DFT results

Crystal	Space group	Case	expt.	Theory	net spin moment [Bohr magnetons per atom]
CuNi2O4	Fd-3m	-0.8% biaxial strain in the (001) plane	-	PBEsol	0.09
MoVS3Se	P3m1	-	-	r²SCAN+rVV10	0.15
SrLaFe2O6	P4/mmm	spins ferromagnetic	-	PBEsol	0.63
L12 MnPt3	Pm-3m	at 6 GPa	MnPt3 (Cu3Au type, Pm-3m) at ambient pressure: saturation moment per atom 1.01 μB (0 K, ordered state)	LDA	1.03
TaTi2NbO8	Pmmm	-	-	HSE06	0.17
cubic double perovskite Sr2MnWO6	-	-	-	r²SCAN	0.50
HfCrN2	P-3m1	-	-	PBEsol	0.58
fct iron platinum	-	+0.8% biaxial strain in the (001) plane	unstrained FePt (P4/mmm): net moment 1.7 μB/atom	WC	1.62
Fe2PtPd	Pmm2	-	-	r²SCAN	1.71
Cd2MnZnS4	Cm	-	-	PBEsol	0.62
ZnCr2Se4	Fd-3m	-	saturation moment per atom 0.82 μB (spinel, in a saturating field, 5 K, magnetometry)	HSEsol	0.86
FeMnSSe	R3m	+2.4% biaxial strain in the (10-10) plane, other dimensions held	-	vdW-DF	1.26
Pd2Co3	R-3m	+1.6% biaxial strain in the (001) plane	-	revPBE	1.22
ScNbFe4	P-6m2	at 2.5 GPa	Sc0.5Nb0.5Fe2 (alloy, P63/mmc) at ambient pressure: saturation moment per atom 0.1433 μB (4 K, magnetometry)	PBE	0.94
Pb2ZrRuO6	P4/mmm	-	-	PBEsol	0.19
α-chromium(III) oxide	-	at 7.5 GPa	-	rev-vdW-DF2	0.00